Benchmark for C4H12N2O10Se2V2 (P21/c)

Volume
- calculated, r2SCAN+rVV10: 9.16 Å³/atom
- experiment: 9.34 Å³/atom (100 K, diffraction)